Calculated properties

formula, symmetry, case, method, remark, result, measured
ceria (CeO2), Fm-3m, +1.5% biaxial strain in the (111) plane, LDA, -, calculated energy gap 1.94 eV, "unstrained CeO2 (cubic, Fm-3m): band gap = 3.2 eV"
MgNi2O3, C2/m, -, WC, -, net spin moment 0.00 μ_B/atom, -
lithium copper silicide (LiCu2Si), "Fm-3m, no. 225", -, PET-OMAD-S (machine-learned potential), -, volume 11.5 Å3/atom, volume = 12.04 Å³/atom (diffraction)
MoRh3Zn2, P4/mmm, -, PBEsol, -, formation energy -0.33 eV atom⁻¹, -
Ba-Ir-Ni compound BaIr2Ni, "R-3m, no. 166", -, MACE-MPA-0 (machine-learned potential), -, formation energy -0.10 eV atom⁻¹, -
Pt-Ni compound PtNi3, "R-3m, no. 166", +4.5% shear deformation between [1-100] and [0001], PBEsol, -, net spin moment 0.58 μ_B/atom, unstrained Ni0.75Pt0.25 (alloy): saturation moment per atom = 0.44 μB
antiperovskite La3InO, -, uniaxial [110] strain of +0.75%, SevenNet-l3i5 (machine-learned potential), without LO-TO splitting, highest-frequency Γ mode without LO–TO splitting 263 cm^-1, -
Br1 I1 O2 Y2, "P4mm, no. 99", -, r2SCAN+D3(BJ), -, volume 22.0 Å3/atom, -
Ni4AgAl5, P4/mmm, -, OFR2, -, calculated energy gap 0.00 eV, -
Mo2BSn, P63/mmc, -, r2SCAN+SOC, -, calculated energy gap 0.00 eV, -
Cr-Mn-Ga compound CrMn2Ga, "Fm-3m, no. 225", under biaxial strain of +2.4% in the (001) plane, LDA, -, net spin moment 0.93 μ_B/atom, -
L12 Pd3Sn, "Pm-3m, no. 221", "under biaxial strain of +3% in the (110) plane, other dimensions fixed", HISS, -, calculated energy gap 0.00 eV, -
Al1 As1 In1 P1, "R3m, no. 160", -, PBEsol, -, lowest zone-centre optic mode frequency (negative when imaginary) 45.88 cm^-1, -
hafnium titanium gallium carbide (HfTiGaC), "P-3m1, no. 164", -, HSE06, doubtful: it includes the strain energy of another functional's geometry, formation energy -0.85 eV atom⁻¹, -
strontium scandium tantalum oxide (Sr2ScTaO6), "P4/mmm, no. 123", keeping the Ba2ScTaO6 lattice, HSE06, -, lowest zone-centre optic mode frequency (negative when imaginary) -115.9 cm^-1, -
cesium indium bismuth hydride (CsInBiH), "P3m1, no. 156", -, PET-MAD-S 1.6 (machine-learned potential), -, formation energy -0.37 eV atom⁻¹, -
La2Ni2ON3, Fmmm, -, r2SCAN+rVV10, -, DOS within ~0.4 eV of EF 0.671 states/eV per atom, -
tin germanide (SnGe2), "P-3m1, no. 164", under biaxial strain of +1% in the (0001) plane, HSE12, -, DOS within ~0.2 eV of EF 0.025 states/eV per atom; energy relative to the unstrained structure 2.379 meV atom⁻¹; avg. in-plane stress (+ = tension) 1.376 GPa, -
Cd2 O1 Te1, "I-42d, no. 122", -, optB88-vdW, -, DOS within ~0.2 eV of EF 0.138 states/eV per atom, -
aluminum orthoniobate, "F-43m, no. 216", -, PBEsol, -, VRH Poisson's ratio 0.399; vL (polycrystal) 7.552 km s⁻¹; transverse acoustic velocity vT in polycrystalline form 3.092 km s⁻¹; Debye temperature from elastic wave velocities 362.9 K, -
yttrium scandium aluminum nitride (YScAlN3), "P3m1, no. 156", uniaxial [1-100] strain of -1.6%, PET-OMAD-S (machine-learned potential), -, volume 11.1 Å3/atom, -
lead tin sulfide (Pb7SnS8), "Fm-3m, no. 225", -, BEEF-vdW, -, volume 27.5 Å3/atom, -
Nb-Ni compound NbNi2, "I4/mmm, no. 139", -, MACE-MPA-0 (machine-learned potential), without LO-TO splitting, highest-frequency Γ mode without LO–TO splitting 231 cm^-1, -
CrB-type HfAl, -, -, r2SCAN, -, DOS within ~0.2 eV of EF 0.514 states/eV per atom; avg. Fermi velocity vF 5.244 10⁵ m/s; unscreened plasma energy averaged over polarisation directions 4.744 eV; orientation-averaged ρλ product 13.06 10⁻¹⁶ Ω m², -